With r2SCAN, we obtain for CaLaAg$_{3}$ (space group Cmcm, No. 63) a volume of 26 Å³ per atom.
With r2SCAN, we obtain for Li$_{7}$Ag$_{32}$AuF$_{40}$ (space group P4, No. 75) a volume of 13 Å³ per atom.
With HSE06, we obtain for Ca$_{4}$HfTi$_{3}$O$_{12}$ (space group P2$_{1}$/c, No. 14) a volume of 12 Å³ per atom.
Calculations on Ni$_{5}$As$_{3}$ (space group C2/c, No. 15) with r2SCAN yield a volume of 13 Å³ per atom.
Calculations on germanium(IV) sulfide (space group P4$_{2}$/nmc, No. 137) (non-spin-polarized) with r2SCAN+rVV10 yield a volume of 22 Å³ per atom. In the lab, GeS2 (I-42d) shows a volume of 22.88 Å³/atom (diffraction).
Calculations on Sn$_{3}$Ta$_{2}$NbSe$_{3}$S$_{3}$ (space group P6$_{3}$, No. 173) with r2SCAN+rVV10 yield a volume of 22 Å³ per atom.
With r2SCAN+U+rVV10, we obtain for Co$_{3}$(HPO$_{3}$)$_{2}$(OH)$_{2}$ (space group R-3m, No. 166) a volume of 11 Å³ per atom.
Calculations on BaAgB$_{3}$O$_{6}$ (space group C222$_{1}$, No. 20) with PBEsol yield a volume of 13 Å³ per atom.
Calculations on Mg$_{8}$ZrHg$_{7}$ (space group Pmm2, No. 25) with r2SCAN yield a volume of 21 Å³ per atom.
Calculations on Ca$_{3}$MoO$_{6}$ (space group R3, No. 146) with r2SCAN+U yield a volume of 13 Å³ per atom.
With HSEsol, we obtain for HfNTe (space group C2/c, No. 15) a volume of 21 Å³ per atom.
With r2SCAN, we obtain for beta-niobium subcarbide a volume of 14 Å³ per atom.